1. Bi3SbO7 in P-1: r2SCANh volume 14.9 Å³/atom; vs experiment: volume 14.88 Å³/atom (diffraction)
2. Heusler MnNi2Ge: r²SCAN volume 12.0 Å³/atom